DFT results

Calculations on Ca3Y2MoO9 (space group P-3m1) with PET-OMat-S (machine-learned potential) (remark: without LO-TO splitting) yield a top optical phonon of 843 cm⁻¹.
Calculations on Ti6Ge2Ta (space group P-62m) with PET-MAD-S 1.6 (machine-learned potential) (remark: without LO-TO splitting) yield a top optical phonon of 289 cm⁻¹.
Calculations on ZrPtGe2 (space group P4/nmm) with MACE-MPA-0 (machine-learned potential) (remark: without LO-TO splitting) yield a top optical phonon of 218 cm⁻¹.
With PET-OMat-S (machine-learned potential), we obtain for Hf4MoSi3C8 (space group P3m1) (remark: without LO-TO splitting) a top optical phonon of 795 cm⁻¹.
Calculations on Be2PN3 (space group Cmc21) with PET-OMat-S (machine-learned potential) (remark: without LO-TO splitting) yield a top optical phonon of 992 cm⁻¹.
Calculations on BaCa2ZnSnSiO8 (space group P3) with MACE-MPA-0 (machine-learned potential) (remark: without LO-TO splitting) yield a top optical phonon of 867 cm⁻¹.
Calculations on HfNb5VN7 (space group I4mm) with MACE-MPA-0 (machine-learned potential) (remark: without LO-TO splitting) yield a top optical phonon of 605 cm⁻¹.
Calculations on Sn3Cd3Se5Te (space group P4mm) with PET-OMAD-S (machine-learned potential) (remark: without LO-TO splitting) yield a top optical phonon of 164 cm⁻¹.
With PBEsol, we obtain for SrY4Ag5 (space group P4/mmm) (remark: without LO-TO splitting) a top optical phonon of 154 cm⁻¹.
In the lab, unstrained Ba2YNbO6 (Fm-3m) shows a highest zone-centre phonon of 806 cm⁻¹ (powder, Raman). With PET-OMAD-S (machine-learned potential), we obtain for Ba2YNbO6 (space group Fm-3m) (+0.8% biaxial strain in the (001) plane) (remark: without LO-TO splitting) a top optical phonon of 777 cm⁻¹.
With PBEsol, we obtain for TiCuNiGa (space group F-43m) (remark: without LO-TO splitting) a top optical phonon of 256 cm⁻¹.
Calculations on Ni2CoAl5 (space group Imm2) with SevenNet-l3i5 (machine-learned potential) (remark: without LO-TO splitting) yield a top optical phonon of 434 cm⁻¹.